Computed values

DFT (r2SCAN) gives EuAuP (space group I-4m2) a magnetization M of 2.3 μB per atom.
hybrid DFT (HSE06) predicts that ZrV2Te4 (space group Cm) has a magnetization M of 0.0 μB per atom.
DFT (r2SCAN) predicts that Ru$_4$CoAu$_4$ (space group No. 139) ((100) biaxial strain, ε$_∥$ = -3.6%, ε$_⊥$ = 0) has a magnetization M of 0.5 μB per atom.
DFT (r2SCAN) gives Co$_2$Cu$_7$Sn$_3$ (space group No. 44) a magnetization M of 0.2 μB per atom.
DFT (PBEsol) gives CuAu-type NiPt ([001], [100] shear strain component = +1.5%) a magnetization M of 0.5 μB per atom. In the lab, unstrained Ni0.5Pt0.5 (alloy, Fm-3m) shows a saturation moment per atom of 0.22 μB (average moment per atom).
OFR2 gives BaSrLaRuO6 (space group F-43m) (remark: not the ground state) a magnetization M of 0.3 μB per atom.
PBEsol+SOC predicts that double perovskite strontium iron molybdate (space group No. 87) has a magnetization M of 0.4 μB per atom. Experiment gives Sr2FeMoO6 (I4/m) a saturation moment per atom of 0.325 μB (tetragonal double perovskite, polycrystal, 100 K, magnetisation curve).
PBE0 gives NiGeF$_4$ (space group No. 15) a magnetization M of 0.3 μB per atom.
DFT (PBEsol) predicts that CoNi2Cu3Al6 (space group Pm) (+4.5% biaxial strain in the (001) plane, other dimensions held) has a magnetization M of 0.0 μB per atom.
DFT (r2SCAN) predicts that PuO$_2$ (plutonia) (space group No. 141) has a magnetization M of 1.3 μB per atom.
DFT (r2SCAN) gives Re$_3$FePdNi$_3$ (space group No. 99) (lattice parameters set to Co$_3$FePdNi$_3$ values) a magnetization M of 0.4 μB per atom.
DFT (PBEsol) predicts that RbCoF$_3$ (rubidium cobalt trifluoride) (space group No. 123) (lattice parameters set to KCoF$_3$ values) (remark: doubtful: it relaxed to a cell whose proportions differ from the given one's by over 8%) has a magnetization M of 0.0 μB per atom.